* UAsTe (space group P4/nmm), +4.5% biaxial strain in the (001) plane: DFT (PBEsol) volume 24.8 A^3/atom [measured: unstrained UAsTe (P4/nmm): volume = 25.36 Å³/atom (diffraction)]